* ZnBe4O5 (Imm2): r²SCAN volume 7.7 Å3/atom
* Ni2Ir (Immm): r²SCAN volume 12.0 Å3/atom
* B₂BiGaO₆ (R3̄): HSE06 volume 10.6 Å3/atom
* Li3VO4 (P-43m): r2SCAN+rVV10 volume 10.3 Å3/atom; vs expt.: Li3VO4 (Pmn21): volume 10.65 Å³/atom (diffraction)
* Ni₄O₄Th₃ (I4/mmm): r²SCAN volume 15.2 Å3/atom
* AlTe (R-3m): vdW-DF-cx volume 30.9 Å3/atom
* Al₅As₇TiZn (P1): r2SCAN+rVV10 volume 22.9 Å3/atom
* B₈FMg₂Sc₆ (P3m1): PBEsol volume 12.7 Å3/atom
* B₂Mg₃N₄ (Ccce): HSE06 volume 15.1 Å3/atom
* HfSeZr (P4/nmm): r²SCAN volume 21.0 Å3/atom
* FHNa₂O₁₂Sb₂Te₂ (Imm2): HSEsol volume 12.8 Å3/atom
* B₄MoNb (P6/mmm): r²SCAN volume 9.0 Å3/atom